{"formula": "L12 Ni₃Mn", "sg": "Pm3̄m, No. 221", "case": "+0.5% biaxial strain in the (111) plane", "xc": "MEAM (force field)", "strain energy Es [meV/atom]": 0.563, "average of the two in-plane principal stresses (tension taken as positive) [GPa]": 1.579}
{"formula": "B2 CoAl", "case": "at 3 GPa", "xc": "PET-OMAD-S (machine-learned potential)", "average volume per atom [Å³/atom]": 11.1}
{"formula": "GeSe", "case": "sheet, +3% biaxial strain in its plane", "xc": "HSE06@PBE", "IP [eV]": 4.89}
{"formula": "ZrTiN₂", "sg": "P3m1, No. 156", "case": "+1% biaxial strain in the (0001) plane", "xc": "LDA", "lattice constant a [Å]": 3.117, "unit cell dimension c [Å]": 14.96, "density [g/cm³]": 6.613, "mean nearest-neighbour distance [Å]": 2.173, "minimum first-shell distance around Zr [Å]": 2.235, "longest Zr–X distance (X = first-shell neighbor) [Å]": 2.248}
{"formula": "Pt2Fe3", "sg": "C2/m", "case": "on the lattice of Mn2Fe3", "xc": "PBE", "mean nearest-neighbour distance [Å]": 2.365, "average nearest-neighbor distance at the 8-coordinate Pt site [Å]": 2.493}
{"formula": "MoSeTe", "sg": "R3m, No. 160", "xc": "PBE+D3(BJ)", "static εr": 17.9}
{"formula": "Hg₄SSe₂Te", "sg": "P3m1, No. 156", "xc": "SevenNet-0 (machine-learned potential)", "lowest q = 0 optical phonon frequency ν_opt (minus sign if imaginary) [cm-1]": 14.83}
{"formula": "w-BN", "sg": "P6₃mc, No. 186", "case": "-2% biaxial strain in the (10-10) plane", "xc": "PET-OMAD-S (machine-learned potential)", "average volume per atom [Å³/atom]": 5.7, "experiment": "unstrained BN (F-43m): volume 5.91 Å³/atom (diffraction)"}
{"formula": "PdCuIn₄", "sg": "I422, No. 97", "xc": "PET-OMat-S (machine-learned potential)", "K0 [GPa]": 66}
{"formula": "HfZrSnO₆", "sg": "P3m1, No. 156", "case": "at 2.5 GPa", "xc": "PBE", "lattice constant a [Å]": 3.564, "unit cell dimension c [Å]": 9.025, "density [g/cm³]": 8.100, "mean nearest-neighbour distance [Å]": 2.194, "minimum first-shell distance around Zr [Å]": 2.196, "longest Zr–X distance (X = first-shell neighbor) [Å]": 2.278}
{"formula": "Ti₂VPtGe₄", "sg": "Pm, No. 6", "case": "at 4 GPa", "xc": "PBE", "electronic DOS in a window of about ±0.2 eV centered on the Fermi energy [states/eV per atom]": 0.548}
{"formula": "LiH2N", "sg": "P42/ncm", "xc": "vdW-DF-C09", "formation energy from the elements [eV/atom]": -0.65, "experiment": "LiH2N (I-4): formation enthalpy -179.5 kJ/mol (single crystal, 298 K)"}
{"formula": "TiWN", "sg": "Cmmm, No. 65", "xc": "PBE", "calculated band gap [eV]": 0.00}
{"formula": "La₃ScO₆", "sg": "Cm, No. 8", "xc": "PBE", "density [g/cm³]": 5.519, "mean nearest-neighbour distance [Å]": 2.223, "lattice constant a [Å]": 13.53, "unit cell dimension b [Å]": 3.871, "unit cell dimension c [Å]": 6.569, "lattice parameter β (conventional cell) [deg]": 102.6}
{"formula": "brookite (TiO₂)", "case": "+3% uniaxial strain along [010]", "xc": "PBE", "remark": "doubtful", "average electron effective mass [mₑ]": 1.70, "experiment": "unstrained TiO2 (anatase, I41/amd): electron mass 1 m_e (single crystal)"}
{"formula": "FeCo₂Sn₃", "sg": "Cmmm, No. 65", "case": "+1% uniaxial strain along [100]", "xc": "PET-OMat-S (machine-learned potential)", "average volume per atom [Å³/atom]": 17.7}
{"formula": "La₂ScAlO₆", "sg": "R3̄, No. 148", "case": "+0.5% uniaxial strain along [1-100]", "xc": "PBEsol", "remark": "doubtful", "average electron effective mass [mₑ]": 2.36}
{"formula": "RuFe", "sg": "Pm3̄m, No. 221", "xc": "PBE", "average volume per atom [Å³/atom]": 12.9}
{"formula": "zinc-blende GaAs", "sg": "F4̄3m, No. 216", "case": "+1.2% biaxial strain in the (110) plane", "xc": "GFN1-xTB (tight binding)", "strain energy Es [meV/atom]": 2.338, "average of the two in-plane principal stresses (tension taken as positive) [GPa]": 1.294}
{"formula": "ZrHfSi2", "sg": "P21/m", "xc": "LDA", "calculated band gap [eV]": 0.00}
{"formula": "Sc₂GaN₃", "sg": "Immm, No. 71", "xc": "PBEsol", "calculated band gap [eV]": 0.79}
{"formula": "FeBi2S4", "sg": "Pnma", "case": "at 3 GPa", "xc": "PBEsol", "remark": "doubtful", "average volume per atom [Å³/atom]": 19.1}
{"formula": "gamma-Si₃N₄", "xc": "LDA", "average volume per atom [Å³/atom]": 8.1, "experiment": "Si3N4 (P63/m): volume 10.42 Å³/atom (diffraction)"}
{"formula": "AlB2-type TaB2", "sg": "P6/mmm", "case": "-0.75% biaxial strain in the (0001) plane", "xc": "LDA", "remark": "without LO-TO splitting", "top zone-centre optical mode [cm-1]": 865}
{"formula": "Ba8Sb4OH2", "sg": "I4/mmm", "xc": "PBEsol", "elastic stiffness coefficient c33 [GPa]": 71.92, "elastic stiffness coefficient c44 [GPa]": 16.43, "VRH Poisson's ratio": 0.251, "vL (polycrystal) [km/s]": 3.464, "vt (polycrystal) [km/s]": 1.998, "Debye temperature ΘD from the average sound velocity [K]": 206.2}
{"formula": "RuCoNi₂", "sg": "R3m, No. 160", "case": "on the lattice of FeCoNi2", "xc": "PBEsol", "mean nearest-neighbour distance [Å]": 2.345, "average distance from the Ru site to its first coordination shell [Å]": 2.534}
{"formula": "HfGeTe4", "sg": "Cmc21", "xc": "rev-vdW-DF2", "average volume per atom [Å³/atom]": 29.3, "experiment": "volume 29.03 Å³/atom (290 K, diffraction)"}
{"formula": "WMoS₄", "sg": "R3m, No. 160", "case": "-2.4% biaxial strain in the (0001) plane", "xc": "GFN1-xTB (tight binding)", "remark": "doubtful: it relaxed to a cell whose proportions differ from the given one's by over 8%", "average electron effective mass [mₑ]": 1.09}
{"formula": "HfZrTa₂S₈", "sg": "P422, No. 89", "xc": "PET-MAD-S 1.6 (machine-learned potential)", "formation energy from the elements [eV/atom]": -1.17}
{"formula": "LiSbO2", "sg": "P3m1", "case": "at 2 GPa", "xc": "LDA", "remark": "doubtful", "orientationally averaged effective hole mass (harmonic average) [mₑ]": 0.123}
{"formula": "Ge₅SiN₈", "sg": "F4̄3m, No. 216", "xc": "PET-OMAD-S (machine-learned potential)", "formation energy from the elements [eV/atom]": -0.28}
{"formula": "Ba₂TiSnO₆", "sg": "P4/mmm, No. 123", "case": "+3% biaxial strain in the (110) plane", "xc": "PET-OMAD-S (machine-learned potential)", "average volume per atom [Å³/atom]": 13.8}